Simulation summary

Formula & Symmetry & Method & Remark & Result & experimental value \\
\hline
B3 AlAs & - & rVV10 & - & longitudinal elastic wave velocity 5.75 km/s; shear wave velocity 3.34 km/s; T$_{Debye}$ 380 K & longitudinal speed of sound = 5.7 km/s (approximate, derived from GaAs/AlAs superlattice line frequencies with elastic model, along growth axis, Raman folded acoustic phonons), Debye temperature = 417 K (sphalerite) \\
hcp Mg & P63/mmc & B3LYP & the same as without the splitting, since it has no polar mode & highest Γ-point phonon frequency including LO-TO splitting 244 cm-1 & - \\
coulsonite (FeV$_2$O$_4$) & - & vdW-DF3-opt2 & - & effective isotropic shear modulus μ 44.0 GPa; Young's modulus of a randomly oriented polycrystal 122 GPa; ν (polycrystalline) 0.393; C$_{11}$ 236 GPa; C$_{12}$ 168 GPa; C$_{13}$ 168 GPa & - \\
B20 FeGe & P2$_1$3 & r2SCANh & - & atomic volume 13.6 Å3/atom & volume = 12.89 Å³/atom (diffraction) \\